Q: What does DFT-PBE give for CoRh2O4 (Fd-3m) (at 6 GPa)?
A: The maximum local spin moment is 2.220 μB.
As measured, CoRh2O4 (Fd-3m) has an ordered moment of 3.11 μB (for Co, at 4 K, by neutron diffraction, on a powder).

Task: estimate the DFT-PBEsol result for CuAlGaSe₄ (I4̄, No. 82).
Answer: atomic volume 22.5 Å³ per atom

Task: estimate the DFT-PBE result for TiVAl₂ (P4/mmm, No. 123).
Answer: atomic volume 15.2 Å³ per atom

Q: What does DFT-PBEsol give for PtIn2 (Fm-3m)?
A: The bulk elastic modulus is 110 GPa.

Q: What does PBE+U give for Mg₇Gd₆Cu₁₆ (Fm3̄m, No. 225)?
A: The net magnetic moment μ is 1.57 μ_B/atom.

Q: What does PBE+D3(BJ) give for W₃MoS₄Se₄ (Pmm2, No. 25) (-1% biaxial strain in the (010) plane)?
A: The atomic volume is 18.3 Å³ per atom.

Task: estimate the hybrid DFT (HSE06) result for ScAlN₂ (P4/mmm, No. 123) (+1.6% biaxial strain in the (100) plane).
Answer: computed VBM–CBM gap 1.78 eV

Task: estimate the DFT (r2SCAN) result for Cd₄ZnHgTe₆ (Pm, No. 6).
Answer: computed VBM–CBM gap 0.85 eV